Computed values

Zr<sub>2</sub>N<sub>2</sub>O (#6) by DFT (PBEsol) → unit-cell parameter a 8.380 Å, b 3.113 Å, c-axis lattice parameter 8.475 Å, density 6.804 g/cc, average nearest-neighbor distance ⟨d<sub>NN</sub>⟩ 2.200 Å, β (conventional cell) 90.46 degrees
RbKCoO<sub>2</sub> (#19) by PBE+U → largest single-site spin moment (m<sub>max</sub>) 2.500 μB
KAgAlF5 (Pmmm), +2.25% shear strain between [001] and [100] by DFT (PBEsol) → conduction-band effective mass 0.65 m0
SnSi<sub>2</sub>CGe<sub>2</sub> (#44) by DFT (PBEsol) → electronic DOS in a window of about ±0.2 eV centered on the Fermi energy 0.022 states/eV per atom
1T-titanium diselenide (#164), at 3 GPa by GFN1-xTB (tight binding) (remark: doubtful: it relaxed to a cell whose proportions differ from the given one's by over 8%) → atomic volume 18.5 A^3/atom [expt.: TiSe2 (P-3m1) at ambient pressure: volume 21.60 Å³/atom (diffraction)]
gallium phosphide (#166), at 4 GPa by r2SCAN+D3(BJ) → hole effective mass (harmonic mean over directions) 0.246 m0 [expt.: GaP (F-43m) at ambient pressure: hole mass 0.6 m_e (weighted average)]
ordered Hf<sub>0.25</sub>Zr<sub>0.75</sub>O<sub>2</sub> (#115), +1.6% biaxial strain parallel to (001), zero out-of-plane strain by DFT (PBE) → strain energy E<sub>s</sub> 9.541 meV per atom, average in-plane stress (tensile positive) 8.403 GPa
HfFeB (#189) by DFT (r2SCAN) → electronic DOS in a window of about ±0.2 eV centered on the Fermi energy 0.322 states/eV per atom
GeSi3 (P2/m), +0.8% biaxial strain in the (001) plane by DFT (PBEsol) (remark: without LO-TO splitting) → top zone-centre optical mode 490 1/cm [expt.: Si0.75Ge0.25 (diamond-type random alloy, Fd-3m): highest zone-centre phonon 502 cm⁻¹ (film, 300 K, Raman scattering)]
BN, sheet, +0.75% biaxial strain in its plane by DFT (PBEsol) → strain energy E<sub>s</sub> 2.893 meV per atom, mean in-plane stress (σ<sub>xx</sub> + σ<sub>yy</sub>)/2 (negative in compression) 2.621 N/m
orthorhombic MnAl<sub>6</sub>, +2.25% biaxial strain parallel to (001), zero out-of-plane strain by PET-OMAD-S (machine-learned potential) → strain energy E<sub>s</sub> 11.17 meV per atom, average in-plane stress (tensile positive) 5.029 GPa
K2S3 (Cmc21), +3% biaxial strain in the (001) plane by DFT (PBEsol) → ε<sub>s</sub> 8.0